Calculations on Ag7Cd4PdGe4S16 (space group P1) with r²SCANh yield a net magnetization of 0.03 μB/atom.
Calculations on NiV11O18 (space group P1, no. 1) with HSE yield a net magnetization of 0.10 μB/atom.
Calculations on MgZn7(O2)8 (space group R-3, no. 148) with r²SCANh yield a net magnetization of 0.00 μB/atom.
Calculations on MgTeO4 (space group P2_1/c, no. 14) with r²SCANh yield a net magnetization of 0.00 μB/atom.
With HSE, we obtain for ST12 germanium a net magnetization of 0.00 μB/atom.
With r²SCAN+rVV10, we obtain for vanadium hemicarbide (V2C) (space group P-3m1, no. 164) a net magnetization of 0.00 μB/atom.
With HSEsol, we obtain for CsNdO2 (space group P6_3/mmc, no. 194) (remark: 4f moments left out) a net magnetization of 0.00 μB/atom.
In the lab, Ca3CoRhO6 (R-3c) shows a saturation moment per atom of 0.3636 μB (in a saturating field, field-induced saturation magnetisation). Calculations on Ca3CoRhO6 (space group C2/c) with r²SCAN+U (remark: the magnetic order is undecided) yield a net magnetization of 0.00 μB/atom.
With r²SCAN, we obtain for Cu6PbSn (space group Pmm2, no. 25) a net magnetization of 0.00 μB/atom.
Calculations on Mo12GeSi3 (space group Pmmm, no. 47) with r²SCAN yield a net magnetization of 0.00 μB/atom.
With r²SCAN, we obtain for Gd2W2O9 (space group P2_1/c, no. 14) (remark: the magnetic order is undecided) a net magnetization of 0.00 μB/atom.
Calculations on InAsTe3 (space group R3m, no. 160) with optB86b-vdW yield a net magnetization of 0.00 μB/atom.